DFT results

* MnPtTe2 (space group P-3m1): PBE calculated bandgap 0.00 eV
* WPtSe2Te2 (space group P2/m): HSEsol calculated bandgap 0.00 eV
* SnGe2SiO8 (space group Cmmm), [100] axis strained uniaxially by -1%: PBEsol (remark: without LO-TO splitting) ω_max(Γ) 839 cm-1
* PdSe (space group P63/mmc): r2SCAN V/N 18.4 Å^3/atom [measured: PdSe (P42/mbc): volume 19.50 Å³/atom (153 K, diffraction)]
* Sn9Si7 (space group Cm), +1.2% biaxial strain in the (001) plane: MACE-MPA-0+D3(BJ) (machine-learned potential) strain energy 1.741 meV per atom, direction-averaged in-plane stress σip (positive for tension) 0.839 GPa
* Hf3CN (space group R-3): PBE V/N 14.5 Å^3/atom
* FeCoPdMn (space group Pmmm): PBE net spin moment 2.14 Bohr magnetons per atom
* GaScO3 (space group R-3): PBE mass density 4.902 g/cm^3, mean distance to the closest neighbouring atom 1.991 Å, lattice parameter a 5.220 Å, c 14.01 Å, mean distance between the scandium site and the 6 closest atoms 2.140 Å
* Ga3AlAs4 (space group Pmm2), +2% uniaxial strain along [100]: GFN1-xTB (tight binding) strain energy 1.978 meV per atom, uniaxial normal stress (compression negative) 1.360 GPa
* Pb2TiSnO6 (space group Pmm2): PBEsol hole effective mass mh* harmonically averaged over directions 0.602 mₑ
* Zr2V3W4Mo (space group Cmm2): MACE-MPA-0 (machine-learned potential) ΔEf 0.06 eV/atom
* ordered YTe0.5Se0.5 (space group R-3m): PBE (remark: doubtful) Fermi-surface average of vF 4.688 10⁵ m/s